Co9EuMg2 [P63/mmc] by PBE+U => formation energy 0.05 eV per atom
TaNb3P4 [C2], +3% biaxial strain in the (010) plane by PBEsol => energy relative to the unstrained cell 32.73 meV/atom, mean in-plane stress, positive in tension 11.33 GPa
PbSnGe2 [Pmm2], -2.4% (100) biaxial strain by PET-OMAD-S (machine-learned potential) (remark: without LO-TO splitting) => highest zone-center phonon 225 cm⁻¹
ZnCu2SiSe4 [I-4] by optB88-vdW => volume 22.1 Å³ per atom
NaSb [F-43m] by r2SCAN => calculated band gap 0.00 eV; vs experiment: NaSb (monoclinic, P21/c): band gap 0.8 eV (approximate)
SnSi3O8 [C2] by PBE0@PBE => calculated band gap 6.20 eV
Ge4SSe3 [Pm] by HSE06@PBE => calculated smallest direct gap 1.529 eV
MgSc2Se4 [Fd-3m], on the lattice of MgSc2S4 by r2SCAN => hole mass (harmonic mean over directions) 0.405 m_e
AlInN2 [P3m1] by PBE => volume 13.4 Å³ per atom
CdAg2Ni2Ge [P-6m2] by PBE => formation energy 0.06 eV per atom
Mo2SiGe3 [Pm] by r2SCAN => volume 15.3 Å³ per atom
Zn8Cd2S8TeSe [Pm], -1.5% [100] uniaxial strain by Stillinger-Weber (force field) => energy relative to the unstrained cell 1.547 meV/atom, uniaxial stress, positive in tension -1.477 GPa
TiTaRu2 [P4/mmm] by PBEsol => volume 14.8 Å³ per atom
MnFeNi6 [P4/mmm], +3% uniaxial strain along [001], other dimensions held by LDA => mean distance to the nearest neighbour 2.437 Å, shortest distance from Ni to its first shell of neighbours 2.428 Å, longest distance from Ni to its first shell of neighbours 2.490 Å
In2LuScO6 [I-42m] by PBE => hole mass (harmonic mean over directions) 0.780 m_e
RuCo3Si8 [C2/m], at 5 GPa by PBE => volume 13.1 Å³ per atom
MgCoO2 [P4/mmm] by AM05 => density of states within about 0.2 eV of the Fermi level 0.714 states/eV per atom, mean Fermi velocity 2.684 10⁵ m/s, spin polarisation near the Fermi level -73.64 %, largest spin moment on one atom 1.324 μB
Ba2TiZrO6 [Fm-3m] by PBE => formation energy -3.17 eV per atom
ZnMg2O3 [P-3m1], +2.4% (0001) biaxial strain by MACE-MPA-0 (machine-learned potential) => energy relative to the unstrained cell 11.67 meV/atom, mean in-plane stress, positive in tension 7.617 GPa
rock-salt InN [Fm-3m] by r2SCAN => volume 12.6 Å³ per atom; vs experiment: InN (P63mc): volume 15.39 Å³/atom (diffraction)
AlCoMnSi [F-43m], -0.75% [111] uniaxial strain by PBE => lattice constant a 5.631 Å, density 6.285 g/cm³, mean distance to the nearest neighbour 2.420 Å, shortest distance from Al to its first shell of neighbours 2.426 Å, longest distance from Al to its first shell of neighbours 2.442 Å, mean transverse strain 0.191 %
Ga5InN6 [R3], +0.8% (11-20) biaxial strain by PET-OMat-S (machine-learned potential) => volume 12.6 Å³ per atom
α-quartz SiO2, -0.5% (0001) biaxial strain by PBE+D3(BJ) => volume 12.5 Å³ per atom; vs experiment: unstrained SiO2 (P3221): volume 12.56 Å³/atom (diffraction)
MoWS4 [P-3m1] by rev-vdW-DF2 => formation energy -1.00 eV per atom